DFT (PBEsol) run on tungsten molybdenum silicide WMoSi₄ (space group P2₁/m, monoclinic) finished: unit cell dimension a = 4.518 angstrom, cell length b = 4.523 angstrom, c = 7.831 angstrom
rev-vdW-DF2 run on HfPdBi intermetallic (space group I4mm, tetragonal) finished: DOS near EF (about ±0.2 eV) = 0.475 states/eV per atom, Fermi velocity averaged over the Fermi surface = 5.623 10⁵ m/s
DFT (PBE) run on TaW₂ intermetallic (space group P3̄m1, trigonal), (101̄0) slab, slab thickness = 11.8 Å finished: E_surf = 3.33 J/m2
r2SCAN+D3(BJ) run on SnGeBi₄Se₈ (space group Cm, monoclinic), 2D sheet, 1L nanosheet finished: mean nearest-neighbour (NN) spacing = 2.817 angstrom, thickness between the outermost atoms = 10.90 angstrom, unit cell dimension a = 4.083 angstrom, cell length b = 7.072 angstrom
DFT (r2SCAN) run on zirconium tungsten titanium carbide Zr₃WTiC₅ (space group R3m, rhombohedral), neutral C-site vacancy (site 5 of 5), relative to the pure elements, supercell of 30 atoms (remark: doubtful: the cells may differ in a second way, such as a distortion that only some of them made, so their differences needn't come from the stated change) finished: energy of formation = -0.22 eV
DFT (PBE) run on Ge₂Si₃C₃Sn₂ (space group R3m, rhombohedral) finished: unit cell dimension a = 3.627 angstrom, c = 45.20 angstrom, mass per unit volume = 4.865 g/cm³, mean nearest-neighbour (NN) spacing = 2.107 angstrom, smallest interatomic separation = 1.893 angstrom
DFT (PBEsol) run on tantalum monocarbide(110) surface (space group F4̄3m, cubic), slab thickness = 10.1 Å finished: E_vac − EF = 4.09 eV [experiment: TaC (Fm-3m): work function 3.8 eV]
HSE06@PBE run on InGa2PSb2 (space group Cm) finished: calculated band gap Eg = 0.76 eV
DFT (r2SCAN) run on fluorite-type AuGa₂(111) surface, slab thickness = 14.1 Å finished: E_vac − EF = 4.40 eV
DFT (PBEsol) run on titanium tantalum niobium nitride TiTaNbN₃ (space group Pmm2, orthorhombic) finished: unit cell dimension a = 2.908 angstrom, cell length b = 8.408 angstrom, c = 5.042 angstrom
DFT (PBEsol) run on CoCu₂ intermetallic (space group P3̄m1, trigonal), (0001) slab, slab thickness = 6.3 Å finished: DOS near EF (about ±0.2 eV) = 1.129 states/eV per atom, spin polarisation in the vicinity of the Fermi level = -67.15 %, largest atomic spin magnetic moment = 1.600 Bohr magnetons
HSEsol run on WSeTe, 2D sheet finished: calculated largest gap near EF = 2.011 eV, calculated highest occupied to lowest unoccupied eigenvalue gap = 2.011 eV
DFT (PBE) run on Hf₅N₅O₂ (space group C2/m, monoclinic), neutral N-site vacancy (site 3 of 3), relative to the pure elements, supercell of 36 atoms (remark: doubtful) finished: energy of formation = 3.47 eV
DFT (r2SCAN) run on Sr₄TeS₃ (space group Pm3̄m, cubic) finished: volume = 30.4 Å³ per atom
DFT (PBEsol) run on tungsten molybdenum oxide WMoO₅ (space group Amm2, orthorhombic), (010) slab, slab thickness = 9.3 Å finished: DOS near EF (about ±0.2 eV) = 0.313 states/eV per atom
DFT (PBEsol) run on Al6P4AsSb (space group Cm), Se substituting for P (site 2 of 4), 1 in 12 finished: unit cell dimension a = 14.72 angstrom, cell length b = 4.005 angstrom, c = 9.435 angstrom, doped-site bond distance d_avg, averaged over the 4 nearest neighbours = 2.539 angstrom, change in average atomic volume = 0.664 %
DFT (LDA) run on TaNbN2 (space group Imm2) finished: softest optical mode frequency at q = 0 (negative if unstable) = 239.7 cm⁻¹
HSE06@PBE run on Cs₂SnBr₂I₄ (space group Imm2, orthorhombic) finished: calculated smallest valence-to-conduction band gap at the same k-point = 0.999 eV [experiment: Cs2SnBr2I4 (alloy, Fm-3m): optical gap 1.4 eV (film, UV-vis-NIR absorption edge)]
WC run on Ba2TiSnO6 (space group Fm-3m) finished: calculated band gap Eg = 3.16 eV
BLYP run on wurtzite CuCl (space group P63mc), (10-10) surface, 9.9 Å film finished: calculated band gap Eg = 1.29 eV [experiment: bulk CuCl (F-43m): band gap 3.4 eV (4 K)]
DFT (r2SCAN) run on AgCuAl intermetallic (space group I4mm, tetragonal), (100) slab, slab thickness = 11.0 Å finished: E_vac − EF = 4.23 eV
DFT (PBE) run on ZrHg3 (space group Pm-3m), Zn substituting for Zr, 1 in 8 (remark: doubtful: it includes the strain energy of another functional's geometry) finished: ΔE_sub = 2.04 eV
LDA (VWN) run on Sn2SeS3 (space group P-3m1) finished: calculated band gap Eg = 0.84 eV
DFT (PBE) run on clausthalite (lead(II) selenide), (001) slab, slab thickness = 15.2 Å (remark: doubtful: it includes the strain energy of another functional's geometry) finished: E_surf = 0.24 J/m2